Measurements on ZrAs2 (Pnma) find a volume of 18.87 Å³/atom (diffraction). DFT (PBE) predicts that zirconium diarsenide [Pnma] has a volume of 19.4 Å³ per atom.